HSE run on WPdNi2Ge2 in P4mm finished: theoretical energy gap = 0.0 eV
HSE run on Mg3Sr2O5 in Immm, +1.6% uniaxial strain along [001], other dimensions held finished: theoretical energy gap = 3.3 eV
revPBE0 run on CdB2PbO6 in R-3 finished: theoretical energy gap = 3.7 eV
optB88-vdW run on SrMg2InZn in I4mm, on the lattice of SrMg2InSn finished: theoretical energy gap = 0.0 eV
GW (G₀W₀@r2SCAN) run on Ge2Te5 in C2/m, on the lattice of Sn2Te5 finished: theoretical energy gap = 1.0 eV
HSE run on GaPdSrBa in R3m, at 2 GPa finished: theoretical energy gap = 0.0 eV
HSE run on TaLaBa2O6 in R-3, +2.4% biaxial strain in the (10-10) plane, other dimensions held finished: theoretical energy gap = 5.0 eV
HSE run on CrGa2 in P6/mmm finished: theoretical energy gap = 0.0 eV
HSE run on ZnBa2Ge in R3m finished: theoretical energy gap = 0.0 eV
HSE12 run on ErPtBi in F-43m, on the lattice of ErPtSb (remark: doubtful: the run may have ended in a false, metastable or unconverged electronic or spin state) finished: theoretical energy gap = 0.0 eV
r²SCAN run on TiCdAg2Se2Te2 in Fmm2 finished: theoretical energy gap = 0.4 eV
GGA-PBEsol run on SnS2 in Fd-3m, +5.4% shear strain between [001] and [110] finished: theoretical energy gap = 0.9 eV; vs lab value: unstrained SnS2 (P-3m1): optical gap = 2.29 eV (300 K, piezoreflectance)
HSE run on InAlN2 in Pmc21, -0.8% biaxial strain in the (010) plane finished: theoretical energy gap = 2.6 eV; vs lab value: Al0.5In0.5N (alloy, wurtzite, P63mc): optical gap = 2.56 eV (film, sputtered on sapphire, degenerate n-type 10^20-10^21 cm-3, Burstein-Moss shifted)
optB88-vdW run on CrFe2ZnN in P4/mmm finished: theoretical energy gap = 0.0 eV
HSE run on Ga5InSb6 in R3 finished: theoretical energy gap = 0.5 eV
HISS run on Rb2CaThO4 in P2/m finished: theoretical energy gap = 5.3 eV
HSE run on InRuZr2 in P4/mmm, at 8 GPa finished: theoretical energy gap = 0.0 eV
r2SCAN0 run on HfSiO4 in I41/amd, -2% biaxial strain in the (110) plane finished: theoretical energy gap = 8.5 eV; vs lab value: unstrained HfSiO4 (amorphous): band gap = 6.0 eV
evGW@r2SCAN run on K3InBr4 in I4/mmm, +3.6% biaxial strain in the (001) plane finished: theoretical energy gap = 5.1 eV
GGA-PBEsol run on GaMnV in I4mm, +1.5% uniaxial strain along [001], other dimensions held finished: theoretical energy gap = 0.0 eV
HSE run on LiIrS2 in R-3m finished: theoretical energy gap = 2.1 eV
GGA-PBEsol run on Tl2Te in P-3m1 finished: theoretical energy gap = 0.0 eV
MS0 run on ordered Cd0.5Zn0.5PbAs2 in I-4 finished: theoretical energy gap = 0.0 eV
sX-LDA run on Sn3Cd5Se8 in R-3m finished: theoretical energy gap = 0.0 eV